Simulation summary

Ge2N4Si(010) surface (P21/m, No. 11), 7.6 Å thin film by optB86b-vdW (remark: doubtful: it includes the strain energy of another functional's geometry) → surface formation energy 2.47 J m-2
rock-salt RbCl (Fm-3m), (001) surface, 9.8 Å film by PBE+D3(BJ) → conduction band minimum below the vacuum level 1.21 eV; vs lab value: RbCl (Fm-3m): electron affinity = 0.5 eV (film, photoelectric yield with synchrotron radiation)
HfVGe (I4/mmm), (001) surface, 21.6 Å film by DFT (LDA) → work function φ 3.48 eV
CuIn2IrSn2 (R-3m, No. 166) by MACE-MPA-0 (machine-learned potential) (remark: without LO-TO splitting) → highest-frequency Γ mode without LO–TO splitting 133 cm^-1
tetradymite-type Sb2SeTe2, sheet, 1L by PBE+D3(BJ) → ionisation energy 4.88 eV
HfZr2TiSe8 (P2/m), sheet, 2 layers by r²SCAN+D3(BJ) → conduction band minimum below the vacuum level 5.38 eV
C4Si2TaTi (P3m1, No. 156), vanadium incorporated on the Ti sublattice, 1 out of 4 by DFT (r2SCAN) (remark: doubtful: the average over energy may be far from the value at the Fermi level itself, and can even change the other way) → mean density of states in a window of roughly ±0.4 eV centred on EF 0.234 states/eV per atom
S11Sb8Se (Pm, No. 6) by PBE+D3(BJ) → D_calc 4.933 g cm⁻³, average nearest-neighbour interatomic distance 2.551 Å, lattice parameter a 10.94 Å, lattice parameter b 3.851 Å, length of lattice vector c 11.23 Å, β (conventional cell) 90.20 °